Calculated properties

Calculations on epsilon-Ti2N [P42/mnm] with GFN1-xTB (tight binding) yield a cell volume per atom of 12.3 Å^3/atom. Measurements on it find a volume of 12.37 Å³/atom (diffraction). Calculations on CaF2-type CoSi2 with PBEsol yield a cell volume per atom of 12.5 Å^3/atom. As measured, it has a volume of 12.87 Å³/atom (diffraction). Calculations on Mn2ZnGaGe2 [Cmcm] with OFR2 (remark: doubtful: it includes the strain energy of another functional's geometry) yield a heat of formation of -0.12 eV atom⁻¹. Calculations on BaTi2O5 [Pmmn] with WC yield a theoretical direct band gap of 3.061 eV. Calculations on 4H-SnS2 ((0001) plane strained biaxially by +4.5%, remaining dimensions unchanged) with DD-RSH-CAM yield a theoretical band gap Eg of 2.15 eV. Measurements on unstrained SnS2 (4-layer polytype, P63mc) find a band gap of 2.22 eV (optical absorption). With PBEsol, we obtain for Ir5Al4Ge [P4/mmm] (uniaxially strained by +1% along [110]) (remark: doubtful: the k-mesh, or the interpolation on it, may be too coarse; without LO-TO splitting) a highest Γ-point phonon frequency of 433 cm^-1. With RPA@r2SCAN, we obtain for V2Ru [P-3m1] a heat of formation of -0.34 eV atom⁻¹. Calculations on Rb2PdF5 [P4/mmm] (ε_biax = +1.2% in the (100) plane) with HSE06 yield a theoretical band gap Eg of 0.00 eV. With PBEsol, we obtain for MoPd3Zn2 [P4/mmm] a single-crystal elastic constant C33 of 238.1 GPa, a single-crystal elastic constant C44 of 110.1 GPa, a polarization-averaged intraband plasma energy of 5.298 eV, an intraband plasma energy for polarisation parallel to the basal plane of 5.431 eV, a Drude ħω_p (c-axis component) of 5.021 eV and a direction-averaged resistivity scaling figure of merit (ρ0λ) of 10.92 10⁻¹⁶ Ω m². With OFR2, we obtain for MgSn2 [P-62m] (remark: doubtful: it includes the strain energy of another functional's geometry) a heat of formation of 0.04 eV atom⁻¹. With LDA, we obtain for Ti5HfSb2 [P-4m2] a theoretical band gap Eg of 0.00 eV. Calculations on Ni3In [P63/mmc] (uniaxially strained by -0.8% along [1-100]) with PBEsol yield a DOS near EF (about ±0.2 eV) of 1.113 states/eV per atom, a spin polarization P close to the Fermi level of -39.28 %, a largest on-site spin moment of 0.185 Bohr magnetons, a total energy per atom referenced to zero strain of 0.441 meV atom⁻¹ and a uniaxial stress (+ tensile, − compressive) of -1.325 GPa. With r2SCAN, we obtain for NiZrO3 [R-3] (+1.5% biaxial strain in the (10-10) plane, other dimensions held) a largest on-site spin moment of 1.695 Bohr magnetons, a total energy per atom referenced to zero strain of 5.753 meV atom⁻¹ and an average in-plane stress (tensile positive) of 5.242 GPa. With PBEsol, we obtain for Bi4O7 [P-1] (ε_biax = -1.5% in the (100) plane) a theoretical band gap Eg of 0.98 eV. In experiments on unstrained Bi4O7 (P-1), the band gap is 1.82 eV (powder, UV-vis diffuse reflectance). Calculations on ordered Mg0.5Zn0.5O [P63mc] with PET-MAD-S 1.6 (machine-learned potential) yield a cell volume per atom of 11.8 Å^3/atom. With mBEEF, we obtain for Mg2Hf2Ti [I4/mmm] a DOS near EF (about ±0.2 eV) of 0.630 states/eV per atom. Calculations on Nb2Se [P4/nmm] with rVV10 yield a DOS near EF (about ±0.2 eV) of 0.661 states/eV per atom, a Voigt–Reuss–Hill shear modulus of 40.70 GPa, a Hill-averaged Young's modulus of 103.7 GPa, a single-crystal elastic constant C11 of 218.4 GPa, a single-crystal elastic constant C12 of 98.61 GPa and a single-crystal elastic constant C13 of 28.84 GPa. With r2SCAN, we obtain for MgLuNS [P4/mmm] a density of 6.561 g cm⁻³, a mean nearest-neighbour (NN) spacing of 2.422 Å, a unit cell dimension a of 3.426 Å, a lattice constant c of 5.291 Å and an average nearest-neighbor distance at the 6-coordinate Lu site of 2.497 Å. With r2SCAN, we obtain for WV3C4 [Pmm2] (remark: doubtful) an electron-phonon coupling constant λ of 1.594 and an electron MFP at 300 K of 0.969 nm. With HSE06, we obtain for C2GeSi2 [R-3m] a theoretical band gap Eg of 0.00 eV. Calculations on NaAsSe2 [R-3m] with optB88-vdW (remark: doubtful: it includes the strain energy of another functional's geometry) yield a heat of formation of -0.56 eV atom⁻¹. Calculations on ordered Mg0.25Zn0.75Se [P-43m] with r2SCAN yield a mean phonon thermal conductivity κph at a temperature of 300 K of 13.45 W/m-K and a directionally averaged lattice thermal conductivity at 300 K without isotope scattering of 14.21 W/m-K. With PBEsol, we obtain for HfMo2N [P4/nmm] a heat of formation of -0.93 eV atom⁻¹. With PET-OMat-S (machine-learned potential), we obtain for Mg2LaZnHg [Cmcm] a cell volume per atom of 24.5 Å^3/atom.